First-principles data

r2SCAN+SOC predicts that Hf₃Ti₃CoSeS (P6̄, hexagonal) (-0.8% biaxial strain in the (0001) plane) has an atomic volume of 16.2 Å^3/atom. PET-OMat-S (machine-learned potential) predicts that Sn3Zn2SeTe4 (R3m) has an atomic volume of 30.1 Å^3/atom. DFT (r2SCAN) gives Hf₇Mo (P4/mmm, tetragonal) an atomic volume of 21.0 Å^3/atom. EAM (force field) predicts that Pd₂CoNi₄ (Imm2, orthorhombic) has an atomic volume of 12.2 Å^3/atom. In the lab, IrO2 (P42/mnm) at ambient pressure shows a volume of 10.68 Å³/atom (diffraction). DFT (PBEsol) predicts that pyrite-type iridium(IV) oxide (at 5 GPa) has an atomic volume of 9.5 Å^3/atom. Experimentally, C10H10O4S2 (P-1) at ambient pressure has a volume of 10.29 Å³/atom (296 K, diffraction). SevenNet-l3i5+D3(BJ) (machine-learned potential) gives C10H10O4S2 (P-1) (at 4 GPa) an atomic volume of 8.1 Å^3/atom. rev-vdW-DF2 predicts that AlGa₃TeSeS₂ (P1, triclinic) (P1 order with 50% unlike pairs) (remark: doubtful: it relaxed to a cell whose proportions differ from the given one's by over 8%) has an atomic volume of 24.8 Å^3/atom. MACE-MPA-0 (machine-learned potential) predicts that Zn4SeTe2S (Cm) (+0.8% uniaxial strain along [001]) has an atomic volume of 25.8 Å^3/atom. PET-OMat-S+D3(BJ) (machine-learned potential) gives Cu₂CdSiTe₄ (Ama2, orthorhombic) an atomic volume of 27.4 Å^3/atom. DFT (r2SCAN) gives Mg3S2Se (P-4m2) an atomic volume of 23.7 Å^3/atom. In experiments on RbI (Fm-3m), the volume is 49.21 Å³/atom (diffraction). hybrid DFT (HSE06) gives rubidium iodide (R3m, rhombohedral) an atomic volume of 51.7 Å^3/atom. DFT (r2SCAN) predicts that Mg₂Cd₃SSe₄ (Imm2, orthorhombic) has an atomic volume of 27.1 Å^3/atom. DFT (PBEsol) gives Zr₆HgZn (Pm3̄, cubic) an atomic volume of 20.4 Å^3/atom. hybrid DFT (HSE06) predicts that V3NiO8 (Cm) has an atomic volume of 11.3 Å^3/atom. DFT (PBEsol) gives PtNi₂Ga (I4̄m2, tetragonal) (at 7.5 GPa) an atomic volume of 11.9 Å^3/atom. r2SCAN+D3(BJ) gives beta-oxygen (R3̄m, rhombohedral) (remark: doubtful) an atomic volume of 18.2 Å^3/atom.